Calculations on a neutral single vacancy in hcp Os (cell size N_atoms = 36) with DFT-PBEsol (remark: doubtful) yield a density of states within about 0.4 eV of the Fermi level of 0.624 states/eV per atom.
Calculations on an aluminum-for-silicon substitution in sinoite (Si2N2O) (1 in every 12 substituted) with DFT (r2SCAN) (remark: doubtful) yield a net spin moment of the cell of 0.926 μB.
Calculations on Pt (space group Fm-3m) with revPBE yield a volume of 16 Å³ per atom. In the lab, it shows a volume of 15.09 Å³/atom (diffraction).
Calculations on yttrium scandium oxide (Y3ScO6) (space group R3) with AM05 yield an energy of formation of -3.6 eV per atom.
With DFT-PBEsol, we obtain for VCr5Si2 (space group P-4m2) a volume of 11 Å³ per atom.
Calculations on a tin-for-gallium substitution in ordered Ga0.5Al1.5O3 (space group R3) (1 in every 4 substituted) with AM05 yield a net spin moment of the cell of 0.926 μB and a largest spin moment on one atom of 0.338 μB.
Calculations on Cs2HgCl4 (space group P21) with DFT-PBEsol yield a lattice constant a of 7.404 Å, a lattice constant b of 7.337 Å, a lattice constant c of 9.707 Å, a density of 4.071 g/cm³, a mean distance to the nearest neighbour of 2.757 Å and a β of the conventional cell of 109.8 °.
Calculations on a neutral scandium-site vacancy (site 3 of 3) in gallium scandium nitride (GaSc5N6) (space group P-6m2) (cell size N_atoms = 36) with DFT (r2SCAN) (remark: doubtful: the moment doesn't fit the electron count, so bands are partly filled on this k-mesh) yield a net spin moment of the cell of 2.563 μB and a largest spin moment on one atom of 0.408 μB.
Calculations on a neutral tellurium-site vacancy (4-fold site) in thallium indium telluride (TlInTe5) (space group I-4) (28-atom supercell, elemental reference states) with DFT-PBEsol yield a defect formation energy of 1.6 eV.
With WC, we obtain for a (111) slab of simple cubic Ge (slab thickness = 9.2 Å) a surface energy of 1.0 J/m². As measured, Ge (Fd-3m) has a surface energy of 1.1 J/m² ((111) face, fracture energy, fracture experiments).
With DFT-PBE, we obtain for a (001) slab of platinum cobalt silicide (PtCo2Si6) (space group Immm) (slab thickness = 11.5 Å) a mean distance to the nearest neighbour of 2.313 Å, a distance between the film's outermost nuclei of 9.638 Å and a shortest distance between two atoms of 2.256 Å.
With rev-vdW-DF2, we obtain for α-SnO (biaxially strained by +1.2% in the (001) plane) a density of states within about 0.4 eV of the Fermi level of 0.030 states/eV per atom.
Calculations on a (100) slab of ScBS3 (space group I-4m2) (slab thickness = 6.8 Å) with DFT-PBEsol yield a mean distance to the nearest neighbour of 2.064 Å, a distance between the film's outermost nuclei of 8.295 Å and a shortest distance between two atoms of 1.878 Å.
Calculations on ordered Sc0.25In0.25Ga0.5N (space group Pm) with PET-OMat-S (machine-learned potential) yield a bulk modulus of 141 GPa.
Calculations on GeC (space group P6_3/mmc) with DFT (LDA) yield a volume of 15 Å³ per atom.
With DFT-PBEsol, we obtain for a (010) slab of iron nickel boride (FeNiB2) (space group Pmn2_1) (slab thickness = 5.2 Å) (remark: doubtful) a density of states within about 0.2 eV of the Fermi level of 0.958 states/eV per atom.
With DFT-PBEsol, we obtain for a (100) slab of calcium palladium arsenide (CaPd2As2) (space group I4/mmm) (slab thickness = 8.6 Å) a surface energy of 0.9 J/m².
Calculations on L12 Ni3Pd (space group Pm-3m) with DFT-PBE yield a lattice constant a of 3.645 Å.
Calculations on cotunnite-type ZrO2 (space group Pnma) with DFT (r2SCAN) yield a lattice constant a of 5.577 Å, a lattice constant b of 3.349 Å, a lattice constant c of 6.497 Å, a density of 6.744 g/cm³, a mean distance to the nearest neighbour of 2.151 Å and a mean distance from O to its 3 nearest neighbours of 2.199 Å. When ZrO2 (baddeleyite, P21/c) is measured, the density is 5.89 g/cm³ (specific gravity).
With DFT-PBE, we obtain for a (11-20) slab of hexagonal CdTe (slab thickness = 7.0 Å) an electron affinity of 3.7 eV. Experiment gives CdTe (F-43m) an electron affinity of 4.28 eV (p-type).
Calculations on a (101) slab of ThCr2Si2-type SrCo2P2 (space group I4/mmm) (slab thickness = 10.6 Å) with DFT-PBE yield a work function of 4.4 eV.
Calculations on gallium iron oxide (GaFe3O6) (space group R3) with SCAN (remark: doubtful: it includes the strain energy of another functional's geometry) yield an energy of mixing from Fe2O3 and Ga2O3 in the R-3c structure of -78.00 meV/atom.
Calculations on a (001) slab of rutile-type SiO2 (slab thickness = 4.0 Å) with HSE06@PBE yield an ionization potential of 8.3 eV. Experiment gives SiO2 (amorphous) an ionisation energy of 9.4 eV.
Calculations on a neutral germanium-site vacancy (site 4 of 15) in ordered Sn0.0625Ge0.9375 (space group P3m1) (Sn-rich limit, 48-atom supercell) with SevenNet-l3i5 (machine-learned potential) yield a defect formation energy of 1.6 eV.
With PBE+D3(BJ), we obtain for ordered Hf0.6Zr0.4S2 (space group C2/m) a hole mass (harmonic mean over directions) of 0.639 m_e.
With DFT-PBE, we obtain for a cobalt-for-indium substitution in ordered Sc0.6In0.4N (space group C2/m) (1 in every 6 substituted) a substitution energy of 0.9 eV.
Calculations on a neutral Ge vacancy (site 2 of 2) in Ge2SiN4 (space group Cc) (28-atom cell) with DFT-PBE yield a mean outward shift of the defect site's first shell of neighbours of 0.064 Å and a largest shift of a host atom of 0.171 Å.
With DFT (r2SCAN), we obtain for a bismuth-for-manganese substitution in rutile-type MnF2 (1 in every 8 substituted) a largest spin moment on one atom of 4.251 μB.
With DFT-PBE, we obtain for LaY3N4 (space group Pm-3m) an energy of formation of -1.6 eV per atom.
With BLYP, we obtain for Ni2CuZn3 intermetallic (space group P4/mmm) a density of states within about 0.2 eV of the Fermi level of 0.346 states/eV per atom.
Calculations on a neutral tellurium-site vacancy (site 4 of 4) in a sheet of BiSbSeTe2 (20-atom supercell, elemental reference states) with DFT (r2SCAN) yield a defect formation energy of 1.3 eV.
With SevenNet-0 (machine-learned potential), we obtain for the (001) surface of NaSb (space group P21/c) (11.0 Å film) a surface energy of 0.1 J/m².